Simulation summary

[PBEsol] SrSbP in P4/nmm, #129, (001) biaxial strain, ε = +1.6%: atomic volume = 28.9 Å3/atom
[Tersoff (force field)] ordered Si0.5Ge0.5 in Cm, #8, (001) biaxial strain, ε = -1.6%: atomic volume = 20.8 Å3/atom
[PET-MAD-S 1.6 (machine-learned potential)] Al6TaTi in Cmmm, #65, (001) biaxial strain, ε = +1.5%: atomic volume = 16.0 Å3/atom
[MACE-MPA-0 (machine-learned potential)] PdAuAg6 in P4/mmm: atomic volume = 17.6 Å3/atom
[PET-OMat-S (machine-learned potential)] antiperovskite GaCo3N: atomic volume = 10.5 Å3/atom
[PBE] CoPr4Mg in F-43m, #216: atomic volume = 29.1 Å3/atom
[PBE+D4] Ga2AlPAs2 in Imm2: atomic volume = 22.0 Å3/atom
[rigid-ion Morse (force field)] MgZnO2 in R3m, +1.6% biaxial strain in the (0001) plane: atomic volume = 12.1 Å3/atom
[PET-OMat-S (machine-learned potential)] Ni4PdPtFe2 in Pmmm, #47, (001) biaxial strain, ε = -2%: atomic volume = 12.1 Å3/atom
[PBE] WTa5C6 in Cmmm, #65: atomic volume = 11.1 Å3/atom
[LDA] rock-salt InAs: atomic volume = 21.9 Å3/atom; vs measured: InAs (F-43m): volume 27.79 Å³/atom (diffraction)
[PET-OMat-S (machine-learned potential)] Al5Ru3Mo3 in Cm, #8, (001) biaxial strain, ε = -2.4%: atomic volume = 14.6 Å3/atom
[PBEsol] ilmenite-type TiMgO3, -2% uniaxial strain parallel to [11-20]: atomic volume = 10.1 Å3/atom; vs measured: unstrained TiMgO3 (R-3): volume 10.25 Å³/atom (diffraction)
[GFN1-xTB (tight binding)] PbTe in P63/mmc, #194, (0001) biaxial strain, ε = -4.5%: atomic volume = 29.0 Å3/atom; vs measured: unstrained PbTe (Fm-3m): volume 33.36 Å³/atom (120 K, diffraction)
[MACE-MPA-0 (machine-learned potential)] WAg in Cmmm (remark: doubtful: it relaxed to a cell whose proportions differ from the given one's by over 8%): atomic volume = 16.5 Å3/atom
[MACE-MPA-0 (machine-learned potential)] ordered Ge0.5Si0.5O2 in Cmmm, #65, -1.2% uniaxial strain parallel to [001]: atomic volume = 8.8 Å3/atom
[PET-OMat-S (machine-learned potential)] CdPbSTe in P4/mmm, #123, external pressure of 0.5 GPa: atomic volume = 28.5 Å3/atom
[PET-OMat-S (machine-learned potential)] ordered Si0.5Sn0.5 in R3m, #160, (0001) biaxial strain, ε = -2%: atomic volume = 27.1 Å3/atom
[PBEsol] HfZrC2 in P4/mmm: atomic volume = 12.5 Å3/atom
[PBE] CuCdGe2O6 in R3, #146: atomic volume = 11.0 Å3/atom
[PBE] Ge4PbC3 in P3m1, #156: atomic volume = 16.8 Å3/atom
[PBEsol] ordered ZnS0.5Se0.5 in P3m1, #156, +1% uniaxial strain parallel to [0001]: atomic volume = 20.9 Å3/atom
[rSCAN] GaIn2As3 in I-4m2, #119, (001) biaxial strain, ε = +2.4%: atomic volume = 27.1 Å3/atom
[PBE+D3(BJ)] ordered SnSSe0.5Te0.5 in P3m1, #156: atomic volume = 25.2 Å3/atom